Computed values

Compound	Space group	Case	Functional	Volume per atom [Å³/atom]	experimental value
NbRu15B24	P3m1	-	r2SCAN	9	-
K2Se3	Cmc21	-	r²SCAN+rVV10	30	volume = 30.89 Å³/atom (diffraction)
Cu12Nb3SbTe16	R3m	no spin	HSEsol	26	-
La8Ga7MoO24	P-1	-	HSE06	12	-
Ag2InGaO4	P-3m1	-	r2SCAN	13	-
Ta2S	P4/nmm	-	r²SCAN+rVV10	17	Ta2S (Pbcm): volume = 17.35 Å³/atom (diffraction)
Fe2Co5	C2/m	-	r2SCAN	11	-
Ta2CrB2	P4/mbm	-	r²SCAN+rVV10	11	-
Ti5Ir	C2/m	-	r2SCAN	16	-
2H-LiNbS2	P63/mmc	-	r²SCANh	16	volume = 15.49 Å³/atom (diffraction)
Ti4Sb3	I-43d	-	r2SCAN	20	-
WSi15N32	R-3	-	r2SCAN	8	-
K2SrSnTe4	P21212	-	r²SCAN+rVV10	37	-
Cu8FeGa7O16	P1	-	HSEsol	12	-
KY2CuS4	Cmcm	-	r²SCAN+rVV10	22	volume = 22.50 Å³/atom (diffraction)
CsPr(CO3)2	C2/c	-	r²SCAN+rVV10	15	CsPr(CO3)2 (P-1): volume = 14.95 Å³/atom (diffraction)
KAg7Ga8Te8S8	P1	-	HSEsol	26	-
PuIr3B2	P6/mmm	-	r2SCAN	13	-
Ti2PbC	P63/mmc	-	r2SCAN	16	-
parkerite-type Ni3Bi2S2	-	-	r2SCAN	18	volume = 18.28 Å³/atom (diffraction)
Y2HgO4	C2/m	-	r2SCAN	15	-
CaNi2Si	P63/mmc	-	r2SCAN	17	volume = 17.16 Å³/atom (diffraction)
Lu7Bi8AlO32	C2	-	B3LYP	14	-
Cu16Cd7ZnSn8S32	I-42m	-	r²SCANh	21	-
NbCoGe	Pnma	-	PBEsol	14	-
Cs8K8AgPb15Cl48	P1	-	r²SCAN+rVV10	33	-
Fe6GeSi	P4/mmm	-	r2SCAN	12	-
vacancy-ordered double perovskite K2TiCl6	-	-	r²SCAN+rVV10	25	volume = 26.08 Å³/atom (diffraction)
Zn4MnS5	P3m1	-	r²SCAN+rVV10	20	-
La8Sc7AlO24	P-1	-	HSE06	13	-
Y27GeN26	Fm-3m	-	r²SCANh	15	-
Hf2Bi	C2/m	-	r²SCAN+rVV10	23	-